DFT results

According to PBE0@PBE, Li2TaNbO6 (R-3) (+4.5% biaxial strain in (0001), no Poisson relaxation) has a computed band gap of 5.18 eV.

At the LAK level, MnGeN2 (P3m1) (+2% biaxial strain in the (0001) plane) (remark: not the ground state) shows a computed band gap of 0.00 eV. When unstrained MnGeN2 (Pna21) is measured, the band gap is 2.5 eV (powder, diffuse reflectance).

At the GGA-PBE level, HgMnTe2 (P-4m2) (+1.5% biaxial strain in the (001) plane, other dimensions held) shows a computed band gap of 0.58 eV.

At the revPBE+D3(BJ) level, Ca4NSbBr2 (I-4m2) (at 1 GPa) shows a computed band gap of 1.63 eV.

At the HSE06+D3(BJ) level, cubic perovskite AlBiO3 (Pm-3m) (external pressure of 2.5 GPa) shows a computed band gap of 2.78 eV.

At the PBE+D3(BJ) level, CdSiN2 (R3m) shows a computed band gap of 0.00 eV.

According to GW (G0W0 from PBE), InAl5N6 (P3m1) (external pressure of 20 GPa) has a computed band gap of 2.92 eV.

According to HSE06@PBE, zincblende zinc sulphide (F-43m) ([111] axis strained uniaxially by -0.75%) has a computed band gap of 3.38 eV. When unstrained ZnS (β, zincblende, F-43m) is measured, the band gap is 3.84 eV.